Simulation summary

Calculations on A15 Mo3Sn (space group Pm-3n) with PBEsol yield a phonon-limited resistivity at 300 K of 17.3 μΩ cm.

Calculations on La2PtCuZn4 (space group Amm2) with r2SCAN yield a phonon-limited resistivity at 300 K of 50.1 μΩ cm.

Measurements on unstrained YNi2B2C (I4/mmm) find a resistivity of 50 μΩ cm (polycrystal, 300 K, four-probe). Calculations on YNi2B2C (space group I4/mmm, tetragonal) (+1.2% biaxial strain in the (100) plane) with r2SCAN yield a phonon-limited resistivity at 300 K of 40.2 μΩ cm.

With r2SCAN, we obtain for the Ca-Au-Ga compound Ca2AuGa3 (space group Cm, monoclinic) a phonon-limited resistivity at 300 K of 31.2 μΩ cm.

Calculations on LaPdGa (space group Imm2) with r2SCAN yield a phonon-limited resistivity at 300 K of 49.5 μΩ cm.

Calculations on the In-Mg compound InMg5 (space group P4/mmm, tetragonal) with r2SCAN yield a phonon-limited resistivity at 300 K of 5.5 μΩ cm.

Calculations on the potassium rhodium phosphide KRh2P2 (space group I4/mmm, tetragonal) with PBEsol yield a phonon-limited resistivity at 300 K of 19.6 μΩ cm.

With PBEsol, we obtain for the Ca-Sr compound CaSr4 (space group R-3m, rhombohedral) (remark: doubtful) a phonon-limited resistivity at 300 K of 37.6 μΩ cm.